First-principles data

AM05 run on Au1 Ga1 Se1 Te1 [R3m], biaxially strained by -0.5% in the (0001) plane finished: theoretical band gap = 0.00 eV
rVV10 run on Mo3 Re1 S7 Te1 [P3m1] finished: theoretical band gap = 0.00 eV
hybrid DFT (HSE06) run on rubidium zinc copper chloride (Rb2ZnCuCl6) [P-3m1] finished: theoretical band gap = 0.00 eV
PBE+D3(BJ) run on quartz-type aluminum arsenate, biaxially strained by +3% in the (0001) plane finished: theoretical band gap = 3.70 eV
PBEsol+D3 run on AgP2 [P21/c], -1% biaxial strain in the (001) plane (remark: doubtful: the k-points may have missed a band edge, or a crossing of bands) finished: theoretical band gap = 0.77 eV
GW (G₀W₀@PBEsol) run on K3Sb [P63/mmc] finished: theoretical band gap = 0.75 eV [measured: band gap = 1.1 eV (hexagonal, n-type photocathode)]
DFT (LDA) run on Au-Cu-Al compound AuCu4Al5 [C2/m] finished: theoretical band gap = 0.00 eV
SCAN run on As1 N4 Sc1 Y2 [Pmm2] finished: theoretical band gap = 0.34 eV
PBE+D3(BJ) run on K5LiSe3 [P-62m] finished: theoretical band gap = 1.39 eV
DFT (r2SCAN) run on Mg2CdZnSe4 [P4/mmm], -1.5% biaxial strain in the (110) plane finished: theoretical band gap = 0.00 eV
r2SCAN+rVV10 run on S5 Se3 W4 [Pm], Pm-type order, 45% pairs of dissimilar atoms finished: theoretical band gap = 0.94 eV
DFT (LDA) run on NaH2OCl [Cmcm], at 1.5 GPa finished: theoretical band gap = 5.04 eV
DFT (LDA) run on ScTeCl, sheet, +3.6% uniaxial strain in its plane, at right angles to a shortest lattice vector, other dimensions held finished: theoretical band gap = 2.00 eV
r2SCAN+rVV10 run on yttrium lutetium nickel antimonide (YLu3Ni4Sb4) [P-43m], at 12 gigapascals finished: theoretical band gap = 0.38 eV
DFT-PBE run on hafnium zirconium sulfide (HfZr2S6) [P-3m1], -4.5% (0001) biaxial strain, out-of-plane dimension fixed finished: theoretical band gap = 0.00 eV
DFT-PBEsol run on C1 N1 Ti1 V1 [P4/mmm] finished: theoretical band gap = 0.00 eV
PBE0@PBE run on AlTaO4 (aluminum tantalate) [Pbcn] finished: theoretical band gap = 5.92 eV
DFT-PBEsol run on La-Ir compound LaIr3 [R-3m], biaxially strained by +0.8% in the (0001) plane finished: theoretical band gap = 0.00 eV [measured: unstrained LaIr3 (R-3m): band gap = 0 eV (a metal, no gap)]
MS2 run on Ge1 Hf1 O8 Si2 [I-4m2] finished: theoretical band gap = 1.92 eV
GW (G₀W₀@PBEsol) run on cubic BaSnO3 [Pm-3m] finished: theoretical band gap = 1.38 eV [measured: band gap = 3.1 eV (perovskite)]
HSE06@PBE run on K2SiF6 (potassium hexafluorosilicate) [Fm-3m], biaxially strained by -0.5% in the (111) plane finished: theoretical band gap = 10.47 eV [measured: unstrained K2SiF6 (Fm-3m): optical gap = 9.6 eV (powder, 7.3 K, exciton peak in synchrotron VUV luminescence excitation spectrum)]
hybrid DFT (HSE06) run on hafnium zirconium titanium oxide (Hf2ZrTiO8) [I-4], +2.4% (100) biaxial strain, out-of-plane dimension fixed finished: theoretical band gap = 5.10 eV
HSE06@PBE run on CdIn2Se4 [I-42m], +2.4% biaxial strain in the (001) plane finished: theoretical band gap = 1.44 eV [measured: unstrained CdIn2Se4 (α, P-42m): band gap = 1.51 eV (300 K, indirect, absorption)]
GW (G₀W₀@PBE) run on ZrGeO4 (zirconium germanate) [I-4m2] finished: theoretical band gap = 5.15 eV
DFT-PBE run on magnesium cadmium zinc oxide (MgCd3Zn2O6) [Cm], biaxially strained by +0.8% in the (001) plane finished: theoretical band gap = 0.38 eV
DFT-PBEsol run on iron gallium antimonide (Fe6GaSb) [P-6m2], magnetic ordering: ferromagnetic finished: theoretical band gap = 0.00 eV
HSE03 run on Sb2 Se1 Te2 [C2/m], +1.5% (001) biaxial strain, out-of-plane dimension fixed finished: theoretical band gap = 0.29 eV [measured: unstrained Sb2 Se1 Te2 (R-3m): band gap = 0.34 eV (296 K, optical transmission)]
GW (G₀W₀@PBE) run on cadmium zinc sulfide (CdZnS2) [P-4m2], -3% uniaxial strain parallel to [100] finished: theoretical band gap = 2.11 eV
DFT-PBEsol run on MoO3 (molybdenum trioxide), freestanding sheet, ε_biax = +0.75% in plane finished: theoretical band gap = 1.75 eV
PW91 run on ZnSnP2 [Aem2] finished: theoretical band gap = 0.60 eV [measured: ZnSnP2 (I-42d): band gap = 1.66 eV (298 K, direct)]
DFT (LDA) run on hexagonal LiO [P63/mmc], +0.75% biaxial strain in the (0001) plane finished: theoretical band gap = 2.15 eV [measured: unstrained LiO (P63/mmc): optical gap = 3.0 eV (powder, 295 K, UV/Vis diffuse reflectance)]
PBE0 run on Ga3As2Sb [P3m1] finished: theoretical band gap = 0.70 eV